First-principles data

At the r2SCAN+rVV10 level, hexagonal Ce1 Cl7 Na3 [No. 186] (treated as non-magnetic) shows a calculated band gap of 1.13 eV. According to DFT (PBEsol), orthorhombic Al2 La3 Sm1 [No. 26] has a volume of 28.3 Å³/atom. At the r2SCAN meta-GGA level, CaCN2 [R-3m] shows a magnetic moment of 0.00 μB/atom. According to r2SCAN+rVV10, orthorhombic As1 S2 Sr4 [No. 65] has a calculated band gap of 0.00 eV. According to HSE06 hybrid DFT, rhombohedral Bi1 Cd1 O3 [No. 146] has a calculated band gap of 1.82 eV. Experimentally, NiGe (Pnma) has a volume of 13.40 Å³/atom (diffraction). According to r2SCAN meta-GGA, MnP-type nickel germanide has a volume of 13.3 Å³/atom. According to r2SCAN meta-GGA, trigonal K1 Mn1 O4 Tl1 [No. 164] has a formation energy of -1.52 eV/atom. Experiment gives Ca1 Cd2 P2 (P-3m1) a band gap of 1.58 eV (powder, photoluminescence). At the r2SCAN meta-GGA level, trigonal Ca1 Cd2 P2 [No. 164] shows a calculated least direct gap of 1.34 eV. According to r2SCAN meta-GGA, rhombohedral cesium hexafluorobismuthate (CsBiF₆) [No. 148] has a mean voltage with Li down to 1.5 V of 3.30 V, a capacity for Li down to 1.5 V of 353 mAh/g and a change of volume with Li down to 1.5 V of 31 %. At the r2SCAN+rVV10 level, Cs3Mo2Br9 [P-3m1] shows a density of 4.77 g/cm³ and a cohesive energy of 3.33 eV/atom. According to r2SCAN meta-GGA, (H3O)Cl3·H2O [Pc] has a density of 1.59 g/cm³, an energy above competing phases of 51 meV/atom and a cohesive energy of 2.88 eV/atom. At the r2SCAN+U level, triclinic Cl3 K1 V1 [No. 2] shows a largest atomic moment of 2.45 μB, a magnetisation of 0.00 T and a lead of parallel spins over the best other order of -98 meV per magnetic atom. According to DFT (PBE), cubic Ge6 Tc7 U4 [No. 229] has a magnetic moment of 0.08 μB/atom. At the r2SCAN+U level, Ca2CrTaO6 [P21/c] shows a largest atomic moment of 2.40 μB, a magnetisation of 0.00 T and a lead of parallel spins over the best other order of -9 meV per magnetic atom. According to DFT (PBE), rhombohedral As2 Yb3 [No. 148] has a formation energy of -1.11 eV/atom. In experiments on K2PtBr6 (Fm-3m), the volume is 30.80 Å³/atom (diffraction). At the r2SCAN+rVV10 level, cubic K2PtBr6 [Fm-3m] shows a volume of 29.7 Å³/atom.